Calculated properties

1. Hf$_{3}$Ac$_{2}$O$_{9}$ in Imm2: r²SCAN mean atomic volume 14.8 A^3/atom
2. AcSbTe in Cmce: rev-vdW-DF2 mean atomic volume 33.7 A^3/atom
3. LiGe$_{2}$BrCl$_{2}$ in P$\bar{3}$m1: r2SCAN+D4 mean atomic volume 26.9 A^3/atom
4. MgLi$_{2}$F$_{4}$ in Pbam: r²SCAN mean atomic volume 9.7 A^3/atom
5. Al$_{2}$ScSi in I4/mmm: r²SCAN mean atomic volume 16.6 A^3/atom
6. barium calcium tungsten oxide in I4/m: r²SCAN mean atomic volume 14.8 A^3/atom; vs experiment: volume = 14.76 Å³/atom (diffraction)
7. TlTbLi$_{2}$ in Fm$\bar{3}$m: GGA-PBEsol mean atomic volume 19.4 A^3/atom
8. sodium trichloride in Pnma: r²SCAN mean atomic volume 23.9 A^3/atom
9. BaP8 in C2/m: r²SCAN mean atomic volume 22.6 A^3/atom
10. alpha-gallium oxide hydroxide in Pnma: r2SCAN+rVV10 mean atomic volume 8.1 A^3/atom; vs experiment: volume = 8.19 Å³/atom (diffraction)
11. PbAuNa$_{4}$Sb in R3m: GGA-PBE mean atomic volume 27.2 A^3/atom
12. CaSeO4 in I41/a: r²SCAN mean atomic volume 12.4 A^3/atom
13. PdSrSi$_{3}$ in I4mm: r²SCAN mean atomic volume 18.6 A^3/atom
14. CdLi$_{4}$B$_{4}$ in P$\bar{3}$m1: r²SCAN mean atomic volume 12.5 A^3/atom
15. Ba$_{2}$NO$_{5}$H$_{3}$ in Amm2: HSE06+D3 mean atomic volume 13.8 A^3/atom
16. InAg$_{2}$ in Cmcm: r²SCAN mean atomic volume 18.9 A^3/atom
17. YPt3H3 in P63/mmc: r²SCAN mean atomic volume 11.5 A^3/atom
18. magnesium diarsenate in C2, no spin: r²SCAN mean atomic volume 11.8 A^3/atom; vs experiment: Mg2As2O7 (C2/m): volume = 11.77 Å³/atom (diffraction)
19. ordered W$_{0.5}$Mo$_{0.5}$B in Amm2: r²SCAN mean atomic volume 10.3 A^3/atom
20. Zn$_{3}$Mg$_{2}$Ge$_{4}$P$_{9}$ in C2: r²SCAN mean atomic volume 20.8 A^3/atom
21. CdLi$_{2}$Se$_{2}$ in R3m: r²SCAN mean atomic volume 22.8 A^3/atom
22. Nd2Ni3As4 in C222: r²SCAN mean atomic volume 17.9 A^3/atom
23. ordered Rb$_{0.75}$K$_{0.25}$Te in P$\bar{6}$m2: r²SCAN mean atomic volume 47.1 A^3/atom
24. lithium lanthanum selenide (LiLaSe2) in I41/amd, #141: r2SCAN+rVV10 mean atomic volume 26.3 A^3/atom
25. K3TlCl4 in Pm-3m: optB86b-vdW mean atomic volume 31.1 A^3/atom
26. NaScAl6 intermetallic in Fm-3m, #225: GGA-PBEsol mean atomic volume 17.5 A^3/atom
27. AlZn$_{8}$ in R$\bar{3}$m: r²SCAN mean atomic volume 14.6 A^3/atom
28. Ru$_{4}$Co$_{2}$Ta$_{3}$B$_{6}$ in P1: r²SCAN mean atomic volume 10.6 A^3/atom
29. Ba$_{2}$Na$_{2}$O in Ibam: HSE mean atomic volume 44.5 A^3/atom
30. Ge$_{2}$SiH in P$\bar{3}$: r2SCAN+rVV10 mean atomic volume 18.1 A^3/atom
31. CsLuF4 in P4/nmm: r²SCAN mean atomic volume 19.9 A^3/atom
32. Li2SrSnS4 in I-42m: GGA-PBEsol mean atomic volume 21.6 A^3/atom; vs experiment: volume = 21.94 Å³/atom (296 K, diffraction)